Formula; Symmetry; observed; Method; Remark; Result
ScV2MoC3H(0001) surface; R3m; -; r²SCAN; -; specific surface energy 2.23 J/m²
As2SeS2; C2/c; -; r2SCAN+rVV10; -; formation energy -0.14 eV/atom
Hg3S2O7; C2/c; -; HSE; -; calculated Eg 3.00 eV
Au4SiSe4; Pban; -; r2SCAN+rVV10; -; formation energy -0.14 eV/atom
FeBeF4; Cmcm; -; HSE; -; calculated Eg 4.31 eV
Ga3Ni8NbMg3Ge; Pm-3m; -; a learned potential, at 300 K with vibrations, on a structure that the potential relaxed and DFT didn't; -; volume at room temperature from a machine-learned potential including vibrational effects 12.96 A^3/atom
Al4Re4W; I4/mmm; -; r²SCAN; -; net magnetization 0.00 μB/atom
Ta4BaO8; P-6m2; -; r²SCAN; -; formation energy -2.81 eV/atom
InPtNa2; P63/mmc; -; r²SCAN; -; mean atomic volume 22.4 A^3/atom
Al2Cu2LaSr3O10(10-1) surface; P21; -; r²SCAN; perhaps lowered by a distortion; specific surface energy 1.15 J/m²
In6Cu3TlSiTe13(011) surface; P1; -; r2SCAN+rVV10; may be polar; specific surface energy 0.43 J/m²
Cd5MgSi6P12; Pc; -; HSEsol; -; calculated Eg 2.29 eV
MoOS; R3m; -; HSE; -; calculated Eg 1.37 eV
Ga6MgSiO12; R-3; -; HSE; -; calculated lowest direct bandgap 5.00 eV
HeB12; R-3m; -; r²SCAN; -; K0 210 GPa
Zn2SiO4; R-3; volume = 12.46 Å³/atom (diffraction); r²SCAN; -; mean atomic volume 12.4 A^3/atom